Calculated properties

Q: What does r²SCAN give for Mo substituting for Ta in TiTaCo2Al4 in Pmm2 (1 in 4)?
A: The density of states within about 0.4 eV of the Fermi level is 0.460 states/eV per atom.

Task: estimate the HSE result for niobium substituting for hafnium (Nb_Hf) (8-fold site) in hexagonal Hf5Sn3 in P63/mcm, hexagonal (site fraction 1/20).
Answer: density of states within about 0.4 eV of the Fermi level 0.436 states/eV per atom

Q: What does mBEEF give for phosphorus substituting for selenium (P_Se) (site 4 of 4) in monoclinic HfZr2TaSe8 in C2/m, monoclinic (site fraction 1/16)?
A: The density of states within about 0.4 eV of the Fermi level is 0.306 states/eV per atom.

Task: estimate the SCAN+rVV10 result for germanium substituting for chromium (Ge_Cr) in rocksalt chromium(III) nitride in Fm-3m, cubic (site fraction 1/16) (remark: not the ground state).
Answer: density of states within about 0.4 eV of the Fermi level 0.102 states/eV per atom, spin polarisation near the Fermi level -27.82 %, net spin moment of the cell 44.23 μB and largest spin moment on one atom 2.825 μB

Task: estimate the optB88-vdW result for L12 Ni3Fe in Pm-3m.
Answer: density of states within about 0.4 eV of the Fermi level 0.870 states/eV per atom, spin polarisation near the Fermi level -59.46 % and largest spin moment on one atom 2.798 μB
In the lab, it shows an ordered moment of 2.97 μB (for Fe, neutron diffraction).

Q: What does MS1 give for Fe4InAl3 in Pmmm (remark: doubtful: the cells may be in different spin or electronic states, so their differences needn't come from the stated change)?
A: The density of states within about 0.4 eV of the Fermi level is 0.399 states/eV per atom, the spin polarisation near the Fermi level is -48.17 % and the largest spin moment on one atom is 1.002 μB.

Q: What does r2SCAN+D3(BJ)-ATM+SOC give for a neutral Y-on-Ir antisite in Y2Ir3Ga in P63/mmc (36-atom cell)?
A: The density of states within about 0.4 eV of the Fermi level is 0.621 states/eV per atom.

Task: estimate the OFR2 result for hexagonal Ca2Mg3Zn in P63/mmc, hexagonal.
Answer: density of states within about 0.4 eV of the Fermi level 0.588 states/eV per atom

Task: estimate the rMS-RPBEl result for Si substituting for Al in YPt4Ga2Al in R-3m (1 in 4).
Answer: density of states within about 0.4 eV of the Fermi level 0.279 states/eV per atom

Task: estimate the HSEsol result for A15 trimolybdenum silicide.
Answer: density of states within about 0.4 eV of the Fermi level 0.390 states/eV per atom

Task: estimate the r²SCAN result for a neutral gold-site vacancy (V_Au) (12-fold site) in tetragonal Au6Cu in P4/mmm, tetragonal (28 atoms/cell).
Answer: density of states within about 0.4 eV of the Fermi level 0.253 states/eV per atom

Task: estimate the r²SCAN result for tantalum substituting for tungsten (Ta_W) (next to 2 Ge and 8 Si) in tetragonal WMoGeSi3 in P4/mmm, tetragonal (site fraction 1/8).
Answer: density of states within about 0.4 eV of the Fermi level 0.162 states/eV per atom

Task: estimate the SCAN+rVV10 result for cobalt substituting for nickel (Co_Ni) in triclinic Nb5Ni4P4 in P-1, triclinic (site fraction 1/8).
Answer: density of states within about 0.4 eV of the Fermi level 0.503 states/eV per atom

Q: What does MGGAC give for tetragonal Sr2Au4ZnAl3 in P-4m2, tetragonal?
A: The density of states within about 0.4 eV of the Fermi level is 0.471 states/eV per atom.

Task: estimate the HSE result for silver substituting for palladium (Ag_Pd) in B2 PdCu in Pm-3m, cubic (site fraction 1/16).
Answer: density of states within about 0.4 eV of the Fermi level 0.236 states/eV per atom

Task: estimate the LDA result for rhombohedral Ir3Co4 in R3m, rhombohedral.
Answer: density of states within about 0.4 eV of the Fermi level 1.320 states/eV per atom, spin polarisation near the Fermi level -21.03 % and largest spin moment on one atom 1.618 μB

Q: What does r²SCAN give for tantalum substituting for niobium (Ta_Nb) (next to 6 C) in trigonal Nb2W4C3N3 in P3m1, trigonal (25% Ta doping)?
A: The density of states within about 0.4 eV of the Fermi level is 0.243 states/eV per atom.

Task: estimate the optB88-vdW result for rhombohedral Sr2Pd3Ge in R-3m, rhombohedral.
Answer: density of states within about 0.4 eV of the Fermi level 0.432 states/eV per atom

Q: What does r²SCAN give for BaPtGa in P213?
A: The density of states within about 0.4 eV of the Fermi level is 0.584 states/eV per atom.

Q: What does r²SCAN give for monoclinic CuPd15Ag20 in Cm, monoclinic?
A: The density of states within about 0.4 eV of the Fermi level is 0.348 states/eV per atom.

Q: What does r²SCAN give for monoclinic Au3In2Sb in C2/m, monoclinic (remark: doubtful)?
A: The density of states within about 0.4 eV of the Fermi level is 0.367 states/eV per atom.

Q: What does r2SCAN+D3(BJ) give for a neutral aluminum-site vacancy (V_Al) (next to 5 Al, 4 Cu and 2 Ir) in monoclinic Ir2Cu3Al5 in C2/m, monoclinic (30 atoms/cell)?
A: The density of states within about 0.4 eV of the Fermi level is 0.320 states/eV per atom.

Task: estimate the HSE result for molybdenum substituting for iron (Mo_Fe) (site 1 of 4) in tetragonal MnFe4PdNi4 in P4mm, tetragonal (25% Mo doping) (remark: doubtful: it relaxed to a cell whose proportions differ from the given one's by over 8%).
Answer: density of states within about 0.4 eV of the Fermi level 0.360 states/eV per atom, spin polarisation near the Fermi level -20.05 %, net spin moment of the cell 17.76 μB and largest spin moment on one atom 4.196 μB

Q: What does TM give for silver substituting for aluminum (Ag_Al) in cubic triiron aluminide (Fe3Al) in Fm-3m, cubic (site fraction 1/8)?
A: The density of states within about 0.4 eV of the Fermi level is 0.916 states/eV per atom, the spin polarisation near the Fermi level is -40.57 %, the net spin moment of the cell is 50.08 μB and the largest spin moment on one atom is 2.367 μB.